[G0W0 from r2SCAN] LiBF4 (space group Cmcm): min. E_g^dir (G0W0, r2SCAN start) = 14.64 eV, offset of the smallest direct gap above the band gap in G0W0 starting from r2SCAN = 0.07 eV
[r²SCAN] CrB-type VB: calculated bandgap energy = 0.00 eV [observed: band gap = 0 eV (metallic, no gap)]
[HSE06] Li2SiO3 (space group C2/m): calculated smallest direct gap = 9.26 eV, density ρ = 3.34 g/cm³, E_compound − E_competing phases = 79 meV per atom [observed: Li2SiO3 (Cmc21): density = 2.52 g/cm³]
[r²SCAN] Li9Sr2Ga8 (space group R-3m): density ρ = 3.90 g/cm³, E_compound − E_competing phases = 90 meV per atom, cohesive energy = 2.44 eV/atom, DOS(E_F) = 0.32 per eV per atom
[r2SCAN, on the structure from r2SCAN+rVV10, of the electrons alone, at long wavelengths] Na2Cu2TiS4 (space group P42/mcm): n_r2SCAN = 2.338, birefringence calculated with r²SCAN = 0.311
[r2SCAN with spin-orbit coupling] KCaSb (space group Pnma): VB-edge spin splitting Δ_v from r2SCAN = 0.000 meV, valence-band-edge Rashba constant calculated with r²SCAN = 0.00 eV Å, conduction-band-edge spin splitting calculated with r²SCAN = 0.000 meV, Rashba coupling strength α_R at the bottom of the conduction band in r2SCAN = 0.00 eV Å, valley splitting energy at the top of the valence band with the r2SCAN meta-GGA = 0.000 meV
[r²SCAN] BeF2 (space group I-4m2): density ρ = 1.93 g/cm³, cohesive energy = 5.34 eV/atom [observed: BeF2 (amorphous, vitreous): density = 2 g/cm³; BeF2 (phase not stated): cohesive energy = 5.13 eV per atom (heats of formation)]
[HSE06] CaSO4 (space group P2_13): calculated bandgap energy = 7.44 eV
[r²SCAN] V3BrCl5 (space group P31m): max. atomic moment = 2.45 μB, μ_0M = 0.00 T, energy of the lowest non-ferromagnetic order relative to the ferromagnetic state = -42 meV per magnetic atom
[PBE] 1T-Ta2CS2 (space group P-3m1): mean atomic volume = 17.9 Å³ per atom
[HSE06] Mg2SeS (space group I-42d): calculated bandgap energy = 3.94 eV
[r²SCAN] La2MnNi3 (space group R-3m): max. atomic moment = 3.50 μB, μ_0M = 0.38 T, magnitude of the spin polarisation of the Fermi-level density of states = 27 %, energy of the lowest non-ferromagnetic order relative to the ferromagnetic state = 35 meV per magnetic atom
[r2SCAN+rVV10] RbVBr3 (space group P6_3/mmc): calculated smallest direct gap = 2.44 eV
[r²SCAN] Cs2Ag2F9 (space group P422): E_form = -1.73 eV/atom
[PBE] CuAu-type CuInTe2: calculated bandgap energy = 0.00 eV [observed: CuInTe2 (I-42d): band gap = 0.95 eV]
[PBE] LuFe6Ge6 (space group P6/mmm): density ρ = 8.67 g/cm³, E_compound − E_competing phases = -36 meV per atom, cohesive energy = 4.58 eV/atom, DOS(E_F) = 0.81 per eV per atom
[r²SCAN] RbSbBrF3 (space group P-1): E_form = -2.37 eV/atom
[HSE06] NaScS2 (space group R-3m): mean atomic volume = 20.1 Å³ per atom
[r2SCAN+U] BaCo4GeO7 (space group F-43m): E_form = -1.68 eV/atom
[DD-r2SCANH with spin-orbit coupling] AgBS3 (space group Cc): calculated bandgap energy = 2.61 eV
[PBE] MgNb2Co3Sb3 (space group Cc): net magnetic moment μ = 0.00 μB/atom
[r2SCAN+rVV10] MgSb2O4 (space group I4/mmm): net magnetic moment μ = 0.00 μB/atom
[r²SCAN] Ba2CuWO6 (space group I4/mmm): density ρ = 7.61 g/cm³, cohesive energy = 5.80 eV/atom
[r2SCAN+U] LuCrO4 (space group I41/amd): mean atomic volume = 12.6 Å³ per atom [observed: volume = 12.71 Å³/atom (diffraction)]